{"formula": "MgCd3Te4", "sg": "Pmm2", "case": "I substituting for Te (next to 4 Cd), 6.25% I", "xc": "r²SCAN", "calculated width of the largest electronic gap close to EF [eV]": 1.535, "calculated E_gap (HOMO-LUMO) [eV]": 0.000}
{"formula": "InGaAsSb", "sg": "Pmn21", "xc": "r2SCAN0+SOC", "calculated width of the largest electronic gap close to EF [eV]": 0.681, "calculated E_gap (HOMO-LUMO) [eV]": 0.681}
{"formula": "calcium thioaluminate (CaAl2S4)", "sg": "#97", "case": "barium at the calcium position, 1/4 substitution", "xc": "HSE06", "calculated width of the largest electronic gap close to EF [eV]": 4.612, "calculated E_gap (HOMO-LUMO) [eV]": 4.612, "measured": "undoped CaAl2S4 (Fddd): band gap 4.83 eV (single crystal, 13 K, optical absorption)"}
{"formula": "orthorhombic strontium stannate", "sg": "#62", "case": "indium at the strontium position, 1/8 substitution", "xc": "LDA", "calculated width of the largest electronic gap close to EF [eV]": 1.540, "calculated E_gap (HOMO-LUMO) [eV]": 0.000, "measured": "undoped SrSnO3 (Pnma): band gap 4.0 eV (approximate value)"}
{"formula": "GaAl5P2As4", "sg": "#156", "case": "neutral gallium antisite on the aluminum site (site 4 of 5), supercell size: 48 atoms", "xc": "HSE06", "calculated width of the largest electronic gap close to EF [eV]": 2.016, "calculated E_gap (HOMO-LUMO) [eV]": 2.016}
{"formula": "Ge3N4", "sg": "P31c", "case": "Mn substituting for Ge (site 2 of 2), 1 in 12", "xc": "optPBE-vdW", "remark": "doubtful", "calculated width of the largest electronic gap close to EF [eV]": 0.355}
{"formula": "Mo2Se3Te", "sg": "#160", "xc": "HSE06", "calculated width of the largest electronic gap close to EF [eV]": 1.016, "calculated E_gap (HOMO-LUMO) [eV]": 1.016, "measured": "Mo2Se3Te (alloy, P63/mmc): optical gap 1.42 eV (1 layer, photoluminescence peak)"}
{"formula": "YSc2InN4", "sg": "#65", "case": "neutral interstitial oxygen, supercell size: 32 atoms", "xc": "DD-RSH-CAM", "calculated width of the largest electronic gap close to EF [eV]": 2.249, "calculated E_gap (HOMO-LUMO) [eV]": 2.249}
{"formula": "LiFeSn2O6", "sg": "#15", "case": "cadmium at the iron position, 1/4 substitution", "xc": "DSH", "remark": "not the ground state", "calculated width of the largest electronic gap close to EF [eV]": 2.718, "calculated E_gap (HOMO-LUMO) [eV]": 1.091, "net magnetic moment of the simulation cell (spin only) [μB]": 16, "largest local magnetic moment (spin contribution) [μB]": 4.357}
{"formula": "double perovskite LiLa2MoO6", "case": "nitrogen at the oxygen position (site 2 of 3), 1/24 substitution", "xc": "HSE06", "remark": "doubtful: the cell may not be fully relaxed", "calculated width of the largest electronic gap close to EF [eV]": 1.903, "calculated E_gap (HOMO-LUMO) [eV]": 1.578}
{"formula": "Ta2W2O11", "sg": "R-3m", "xc": "r2SCAN+rVV10", "calculated width of the largest electronic gap close to EF [eV]": 3.361, "calculated E_gap (HOMO-LUMO) [eV]": 3.361}
{"formula": "Na2SrO2", "sg": "#164", "case": "neutral strontium vacancy, supercell size: 45 atoms", "xc": "optPBE-vdW", "calculated width of the largest electronic gap close to EF [eV]": 2.988, "calculated E_gap (HOMO-LUMO) [eV]": 0.000}
{"formula": "delafossite copper gallium oxide", "sg": "#166", "xc": "mBJ", "calculated width of the largest electronic gap close to EF [eV]": 1.379, "calculated E_gap (HOMO-LUMO) [eV]": 1.379, "measured": "band gap 2.55 eV (powder, optical absorption)"}
{"formula": "LaHS2", "sg": "#11", "case": "neutral interstitial xenon, supercell size: 32 atoms", "xc": "ωB97X", "calculated width of the largest electronic gap close to EF [eV]": 8.369, "calculated E_gap (HOMO-LUMO) [eV]": 8.369}
{"formula": "KNiAu3C6N6", "sg": "P312", "xc": "HSE06", "calculated width of the largest electronic gap close to EF [eV]": 3.383, "calculated E_gap (HOMO-LUMO) [eV]": 3.383, "largest local magnetic moment (spin contribution) [μB]": 1.771}
{"formula": "HgZn5Se2Te4", "sg": "#143", "xc": "r²SCAN", "calculated width of the largest electronic gap close to EF [eV]": 0.966, "calculated E_gap (HOMO-LUMO) [eV]": 0.966}
{"formula": "CuFeI4", "sg": "#5", "xc": "HSE06", "calculated width of the largest electronic gap close to EF [eV]": 1.865, "calculated E_gap (HOMO-LUMO) [eV]": 1.865, "largest local magnetic moment (spin contribution) [μB]": 3.818}
{"formula": "Ba3SrTa2O9", "sg": "#164", "case": "cesium at the barium position (12-fold site), 16.7% Cs doping", "xc": "HSE06", "remark": "doubtful: the k-mesh, or the interpolation on it, may be too coarse", "calculated width of the largest electronic gap close to EF [eV]": 4.184, "calculated E_gap (HOMO-LUMO) [eV]": 0.110}
{"formula": "wolframite-type scandium tantalate", "sg": "#13", "case": "arsenic at the oxygen position (next to 2 Sc and 1 Ta), 1/16 substitution", "xc": "CAM-B3LYP", "calculated width of the largest electronic gap close to EF [eV]": 4.591, "calculated E_gap (HOMO-LUMO) [eV]": 4.591, "net magnetic moment of the simulation cell (spin only) [μB]": 1, "largest local magnetic moment (spin contribution) [μB]": 0.425}
{"formula": "geikielite (MgTiO3)", "sg": "R-3", "case": "Hf substituting for Ti, 12.5% Hf", "xc": "HSE06", "calculated width of the largest electronic gap close to EF [eV]": 5.369, "calculated E_gap (HOMO-LUMO) [eV]": 5.369, "measured": "undoped MgTiO3 (R-3): band gap 3.7 eV (298 K)"}
{"formula": "K2Ag2TiS4", "sg": "#21", "case": "tantalum at the titanium position, 1/4 substitution", "xc": "SOGGA", "calculated width of the largest electronic gap close to EF [eV]": 1.577, "calculated E_gap (HOMO-LUMO) [eV]": 0.000}
{"formula": "M-yttrium tantalate", "sg": "#15", "case": "carbon at the oxygen position (3-fold site), 12.5% C doping", "xc": "BEEF-vdW", "remark": "doubtful", "calculated width of the largest electronic gap close to EF [eV]": 1.257, "measured": "undoped YTaO4 (C2/c): band gap 5.0 eV (transmittance)"}
{"formula": "AlBr4", "sg": "#2", "case": "chlorine at the bromine position (site 2 of 4), 2.5% Cl doping", "xc": "SCAN0", "calculated width of the largest electronic gap close to EF [eV]": 4.431, "calculated E_gap (HOMO-LUMO) [eV]": 4.431}
{"formula": "HfGeO4", "sg": "I41/a", "case": "Ru substituting for Hf, 12.5% Ru", "xc": "PBEsol", "remark": "doubtful", "calculated width of the largest electronic gap close to EF [eV]": 0.738}